{"formula": "Cd2Cu2Hg2In2S9Sn", "sg": "P1", "xc": "a switching path (energies and Berry phases in r2SCAN+rVV10)", "intrinsic coercive field [MV/cm]": 52.4}
{"formula": "CaMg5N6O2Ta2", "sg": "Pc", "xc": "r2SCAN", "highest piezoelectric coupling k² for thickness-shear vibration [%]": 62.5, "maximum effective transverse piezoelectric coefficient e31,f [C/m2]": 7.07, "(e31,f²/ε)_max [GPa]": 103.1}
{"formula": "ZrSn3O8", "sg": "P2/m", "xc": "r2SCAN", "fully quasi-harmonic mean linear thermal expansivity at room temperature computed with r2SCAN [10⁻⁶/K]": 3.4, "percentage of the positive CTE contribution offset by negative-Grüneisen modes at room temperature (r2SCAN) [%]": 13, "ratio of lattice thermal conductivity to coefficient of linear thermal expansion at room temperature (r2SCAN) [MW/m]": 9.12}
{"formula": "Bi7Mo7O30", "sg": "R3", "xc": "r2SCAN+U", "formation energy from the elements [eV/atom]": -1.73}
{"formula": "CuBeO2", "sg": "P42/mmc", "case": "temperature: 300, grain: 20", "xc": "r2SCAN+U", "four-phonon scattering fraction for heat-carrying modes at room temperature from the Boltzmann transport equation with r2SCAN+U [%]": 4.3, "Λ_50 (r2SCAN+U phonon BTE, 300 K) [nm]": 64.1}
{"formula": "Ta3Al2C", "sg": "P4132", "xc": "the Boltzmann equation for a metal (on r2SCAN's electron-phonon coupling, with PBEsol's spin-orbit correction)", "r2SCAN electron mean free path at room temperature, including any spin-orbit correction [nm]": 4.6, "phonon-limited electrical resistivity at room temperature (r2SCAN, including any spin-orbit correction) [μΩ·cm]": 96.33, "electrical resistivity of a square nanowire 8 nm wide at room temperature (r2SCAN, with any SOC correction) [μΩ·cm]": 152.6, "Drude momentum relaxation time of electrons at room temperature in r2SCAN, with any spin-orbit coupling correction included [fs]": 13.6, "ratio of worst-direction to best-direction resistivity in r2SCAN, after any SOC correction": 1.00, "electrical resistivity due to phonon scattering at room temperature in the direction of highest conductivity (r²SCAN plus any spin-orbit coupling correction) [μΩ·cm]": 96.33}
{"formula": "ReSi4V11", "sg": "I-42m", "case": "spin-orbit: if heavy", "xc": "Eliashberg theory (on r2SCAN's linear response, with PBEsol's spin-orbit correction)", "superconducting critical temperature T_c from the isotropic Eliashberg equations [K]": 20.4, "anisotropic Eliashberg Tc with the r2SCAN functional (incl. SOC correction, if any) [K]": 22.3, "electron-phonon coupling strength": 1.06, "logarithmic average phonon frequency ω_log in r2SCAN, including any spin-orbit correction [meV]": 26.3, "γ (r2SCAN, with SOC correction if any) [mJ/(mol K²)]": 101.77, "intrinsic London penetration depth from r²SCAN, with any correction for spin-orbit coupling [nm]": 107}
{"formula": "BeGeP2", "sg": "Pmma", "xc": "r2SCAN", "formation energy from the elements [eV/atom]": -0.25}
{"formula": "Co4MnY(114) slab", "sg": "I-4m2", "xc": "r2SCAN", "surface formation energy [J/m²]": 2.05}
{"formula": "CuORb", "sg": "I4/mmm", "xc": "r2SCAN+U", "volume [Å3/atom]": 21.7, "lab value": "volume = 22.04 Å³/atom (diffraction)"}
{"formula": "NdTa7O19", "sg": "P1", "case": "temperature: 300", "xc": "r2SCAN", "lattice thermal conductivity along the most conductive direction at room temperature (BTE, r2SCAN) [W m⁻¹ K⁻¹]": 6.14, "κ_L (avg., isotopically pure, 300 K, r2SCAN-BTE) [W m⁻¹ K⁻¹]": 3.34, "4ph scattering rate Γ_4ph normalised by the total rate for heat-carrying modes at room temperature (BTE with r2SCAN force constants) [%]": 9.6, "r2SCAN BTE mean free path Λ_50 at 50% thermal conductivity accumulation at room temperature [nm]": 10.5, "r2SCAN phonon thermal conductivity in the a direction at room temperature from Boltzmann transport theory [W m⁻¹ K⁻¹]": 1.83, "component of the lattice thermal conductivity tensor along b at room temperature (DFT-r2SCAN, BTE) [W m⁻¹ K⁻¹]": 6.14}
{"formula": "Cu3Mg(211) slab", "sg": "Pm-3m", "xc": "r2SCAN", "electron work function [eV]": 4.09}